Calculated properties

With DFT-LDA, we obtain for oxygen at the nitrogen position (site 7 of 7) in Ga3AlB3N7 [No. 160] (14.3% O) (remark: doubtful: the moment doesn't fit the electron count, so bands are partly filled on this k-mesh) a computed maximum gap around the Fermi energy of 0.643 eV and a computed ε(lowest unoccupied) − ε(highest occupied) of 0.000 eV.
With CAM-B3LYP, we obtain for KBa4Bi3O [No. 69] a computed maximum gap around the Fermi energy of 3.770 eV and a computed ε(lowest unoccupied) − ε(highest occupied) of 3.770 eV.
Calculations on a neutral hydrogen interstitial in RbBeCl3 [No. 36] (30-atom cell) with HSE yield a computed maximum gap around the Fermi energy of 4.274 eV, a computed ε(lowest unoccupied) − ε(highest occupied) of 4.274 eV, a total spin magnetic moment of the cell of 1 Bohr magnetons and a largest local spin magnetic moment μ_spin of 0.350 Bohr magnetons.
Calculations on a neutral tellurium monovacancy in TeSe2 [No. 5] (24-atom cell) with r²SCAN+D3(BJ) yield a computed maximum gap around the Fermi energy of 0.547 eV and a computed ε(lowest unoccupied) − ε(highest occupied) of 0.000 eV.
In the lab, ScNbO4 (P2/c) shows a band gap of 4.8 eV (monoclinic wolframite-type, powder, UV-vis diffuse reflectance). Calculations on wolframite-type scandium orthoniobate with HSE yield a computed maximum gap around the Fermi energy of 5.215 eV and a computed ε(lowest unoccupied) − ε(highest occupied) of 5.215 eV.
When undoped La2O3 (P-3m1) is measured, the band gap is 5.4 eV (single crystal, optical absorption edge). With HSE, we obtain for hydrogen at the oxygen position (4-fold site) in hexagonal lanthanum sesquioxide [No. 164] (1 in 27) a computed maximum gap around the Fermi energy of 4.762 eV and a largest local spin magnetic moment μ_spin of 0.043 Bohr magnetons.
Experimentally, MgSiO3 (enstatite, Pbca) has a band gap of 8.8 eV (300 K, normal-incidence specular reflectance). With PBEsol+SOC, we obtain for magnesium metasilicate post-perovskite a computed maximum gap around the Fermi energy of 5.103 eV and a computed ε(lowest unoccupied) − ε(highest occupied) of 5.103 eV.
Calculations on a neutral strontium monovacancy (site 2 of 2) in Sr4RuGaO8 [No. 65] (28-atom cell) with HSE (remark: not the ground state) yield a computed maximum gap around the Fermi energy of 1.164 eV, a computed ε(lowest unoccupied) − ε(highest occupied) of 0.614 eV, a total spin magnetic moment of the cell of 4 Bohr magnetons and a largest local spin magnetic moment μ_spin of 1.188 Bohr magnetons.
With HSE, we obtain for phosphorus at the sulfur position in kesterite-type copper zinc tin sulphide (1 in 16) a computed maximum gap around the Fermi energy of 1.095 eV and a computed ε(lowest unoccupied) − ε(highest occupied) of 0.000 eV.
With DD-PBE0, we obtain for RbAgZnSe2 [No. 12] a computed maximum gap around the Fermi energy of 2.806 eV and a computed ε(lowest unoccupied) − ε(highest occupied) of 2.806 eV.
Calculations on selenium at the zinc position in ilmenite-type zinc metagermanate [No. 148] (1 in 8) with GGA-PBEsol yield a computed maximum gap around the Fermi energy of 1.575 eV and a computed ε(lowest unoccupied) − ε(highest occupied) of 0.617 eV.
Calculations on Bi substituting for Mg (site 2 of 2) in MgTiSiO5 [P1] (1 in 4) with HSE yield a computed maximum gap around the Fermi energy of 3.377 eV, a computed ε(lowest unoccupied) − ε(highest occupied) of 0.550 eV, a total spin magnetic moment of the cell of 1 Bohr magnetons and a largest local spin magnetic moment μ_spin of 0.838 Bohr magnetons.
With r²SCAN, we obtain for mercury at the silver position (5-fold site) in Ag6GeSO8 [No. 141] (1 in 12) a computed maximum gap around the Fermi energy of 0.239 eV and a computed ε(lowest unoccupied) − ε(highest occupied) of 0.000 eV.
Calculations on a neutral silicon monovacancy in Zn2GeSi2O8 [No. 2] (26-atom cell) with WC yield a computed maximum gap around the Fermi energy of 2.381 eV and a computed ε(lowest unoccupied) − ε(highest occupied) of 0.000 eV.
With r²SCAN, we obtain for a neutral antimony-on-aluminum antisite defect (next to 2 As and 2 Sb) in Al3AsSb2 [No. 119] (54-atom cell) a computed maximum gap around the Fermi energy of 0.366 eV and a computed ε(lowest unoccupied) − ε(highest occupied) of 0.366 eV.
With OFR2, we obtain for brownmillerite C2A a computed maximum gap around the Fermi energy of 3.776 eV and a computed ε(lowest unoccupied) − ε(highest occupied) of 3.776 eV.
With HSE, we obtain for a 2D slab of hafnium(IV) selenide a computed maximum gap around the Fermi energy of 1.396 eV and a computed ε(lowest unoccupied) − ε(highest occupied) of 1.396 eV.
Calculations on SnSb2Te4 [No. 166] with HSE yield a computed maximum gap around the Fermi energy of 0.534 eV and a computed ε(lowest unoccupied) − ε(highest occupied) of 0.534 eV.
With LAK, we obtain for a neutral magnesium monovacancy in MgPb2S2Se [No. 139] (30-atom cell) a computed maximum gap around the Fermi energy of 1.484 eV and a computed ε(lowest unoccupied) − ε(highest occupied) of 0.000 eV.
Measurements on YAl3B4O12 (R32) find an optical gap of 7.5 eV (ultraviolet transmission cutoff). Calculations on huntite-type YAl3B4O12 with TASK yield a computed maximum gap around the Fermi energy of 7.118 eV and a computed ε(lowest unoccupied) − ε(highest occupied) of 7.118 eV.
Calculations on In4Al3P4As3 [No. 8] with HSE yield a computed maximum gap around the Fermi energy of 1.586 eV and a computed ε(lowest unoccupied) − ε(highest occupied) of 1.586 eV.
With r²SCAN+rVV10, we obtain for chlorine at the selenium position (next to 1 Cr, 3 Na and 2 Sc) in Na2ScCrSe4 [No. 10] (1 in 16) a computed maximum gap around the Fermi energy of 0.715 eV and a computed ε(lowest unoccupied) − ε(highest occupied) of 0.166 eV.
Calculations on bismuth at the magnesium position in calcium titanate-type magnesium aluminium oxide (1 in 10) with r²SCAN+D4 yield a computed maximum gap around the Fermi energy of 4.785 eV and a computed ε(lowest unoccupied) − ε(highest occupied) of 0.000 eV.
Calculations on CaYAuSeTe2 [No. 63] with LC-ωPBE yield a computed maximum gap around the Fermi energy of 5.693 eV and a computed ε(lowest unoccupied) − ε(highest occupied) of 5.693 eV.